DFT results

| formula | space group | case | method | remark | result | observed |
|---|---|---|---|---|---|---|
| Li2ZnS2 | P3m1, trigonal | - | DFT-HSE06 | - | theoretical VBM–CBM gap 3.34 eV | - |
| CuBS2 | P-4m2 | - | DFT-PBE | - | mass density 4.01 g/cm^3; atomization energy per atom 4.23 eV atom⁻¹ | - |
| WRh2Zn | Fm-3m, cubic | - | DFT-r2SCAN | - | E_f -0.11 eV atom⁻¹ | - |
| K2TlSbI6 | R3, rhombohedral | - | DFT-r2SCAN | - | volume per atom 47.2 Å³ per atom | - |
| FeRhO2(OH)2 | P21/c | - | DFT-r2SCAN | - | E_f -1.21 eV atom⁻¹ | - |
| NaBC2O6 | C2221 | - | DFT-r2SCAN | - | E_f -1.82 eV atom⁻¹ | - |
| MnAu3B | Pmmn | - | DFT-r2SCAN | the magnetic order is undecided | maximum local magnetic moment 3.04 μ_B; μ_0M 0.45 T; magnitude of the spin polarisation P at the Fermi energy 2 %; ferromagnetic stabilization energy relative to the lowest competing magnetic order 0.0 meV per magnetic atom | - |
| zinc-blende CdTe | - | - | DFT-r2SCAN | - | net magnetic moment μ 0.00 μB/atom | - |
| Mg2SnVO6 | P1, triclinic | - | a learned potential, on a structure that the potential relaxed and DFT didn't | - | volume after relaxation with a machine-learning interatomic potential instead of DFT 10.52 Å³ per atom; formation energy from a machine-learning potential on its own relaxed structure without DFT relaxation -2.577 eV atom⁻¹; ML-potential decomposition energy (negative if stable, structure relaxed by the potential and not by DFT) 40 meV/atom | - |
| CrWCl6 | P2/m, monoclinic | gap: own, wavelength: 589, thickness: 500 | r2SCAN+U with independent particles and r2SCAN+U's gap, where absorption reaches 1 per μm | - | optical absorption edge taken at α = 1 μm⁻¹ 3.05 eV | - |
| Rb3IO5 | Cmcm, orthorhombic | - | DFT-r2SCAN | - | E_f -1.24 eV atom⁻¹ | - |
| CsCl-type NaF | - | - | DFT-HSE06 | - | theoretical smallest valence-to-conduction band separation at the same k-point 8.81 eV | NaF (NaCl structure, Fm-3m): band gap 11.6 eV |
| ScCo4Ni | F-43m, cubic | - | DFT-r2SCAN | - | maximum local magnetic moment 1.83 μ_B; μ_0M 1.07 T; magnitude of the spin polarisation P at the Fermi energy 75 %; ferromagnetic stabilization energy relative to the lowest competing magnetic order 115.6 meV per magnetic atom | - |
| hexagonal Na3P | - | - | DFT-r2SCAN | - | ion-clamped dielectric constant (r²SCAN) 6.35 | - |
| Rb3Mo2Cl9 | R3m | - | DFT-PBE | - | mass density 3.00 g/cm^3; atomization energy per atom 3.39 eV atom⁻¹ | - |
| OsGe4P4 | P1, triclinic | compare: mixture | DFT-PBEsol | - | volume calculated with the PBEsol functional 17.98 Å³ per atom; E_f (PBEsol) -0.210 eV atom⁻¹ | - |
| RbCdSb | P63/mmc | - | HSEsol | - | volume per atom 36.4 Å³ per atom | - |
| MgAu2Sn3 | Pn-3m, cubic | - | DFT-r2SCAN | - | net magnetic moment μ 0.00 μB/atom | - |
| KNaPtH4 | Pmmm, orthorhombic | - | r2SCANh | - | theoretical smallest valence-to-conduction band separation at the same k-point 1.58 eV; mass density 4.09 g/cm^3 | - |
| Li2VCl4 | Imma, orthorhombic | - | r2SCAN+rVV10 | - | net magnetic moment μ 0.00 μB/atom | - |
| Rb3Ag3Bi2 | R-3m, rhombohedral | - | r2SCAN+rVV10 | - | bulk modulus B_0 20 GPa | - |
| CaEuAs2 | P-6m2, hexagonal | - | DFT-r2SCAN | - | rigidity modulus 31 GPa; elastic modulus (E) 76 GPa | - |
| BiCoS3 | Pnma | - | r2SCAN+rVV10 | the crystal is unstable | energy released on O2 uptake 4.47 eV per molecule | - |
| SrCuF5 | C2/c, monoclinic | - | DFT-r2SCAN | - | volume per atom 15.3 Å³ per atom | - |
| Cr2O3 | Pbcn | transition: Néel | r2SCAN+U fit to orders | - | molecular-field Néel point (fit to ordered spin states) 181 K; paramagnetic Curie temperature θ_p by total-energy mapping of magnetic orders 0.0 K; spin-wave bandwidth from exchange constants fitted to magnetic orderings 45 meV; magnon velocity from energy mapping 6.0 km s⁻¹ | Cr2O3 (Al2O3 type, R-3c): Curie-Weiss temperature -485 K |
| Ti2CrH6 | P-3m1 | - | DFT-PBE | - | maximum local magnetic moment 1.22 μ_B; μ_0M 0.00 T; magnitude of the spin polarisation P at the Fermi energy 0.0 %; ferromagnetic stabilization energy relative to the lowest competing magnetic order -48 meV per magnetic atom | - |
| CsPt2O3 | P-3m1 | - | DFT-HSE06 | - | theoretical smallest valence-to-conduction band separation at the same k-point 2.64 eV | - |
| CaCu2O3 | Cmmm | - | DFT-r2SCAN | - | mass density 5.03 g/cm^3; energy relative to competing phases 38 meV/atom; atomization energy per atom 4.63 eV atom⁻¹ | - |
| RbK2FeO5 | I4/mcm, tetragonal | - | DFT-r2SCAN | - | net magnetic moment μ 0.11 μB/atom | - |
| AgCrSe2 | R3m, rhombohedral | transition: Curie | PBE force theorem, mean field | - | Curie point from molecular-field theory with force-theorem exchange constants 224 K | - |
| anatase HfO2 | - | no spin | DFT-PBE | - | volume per atom 14.3 Å³ per atom | HfO2 (P21/c): volume 11.53 Å³/atom (diffraction) |
| Y2Ge2O7 | C2/m, monoclinic | - | DFT-PBE | - | E_f -2.59 eV atom⁻¹ | - |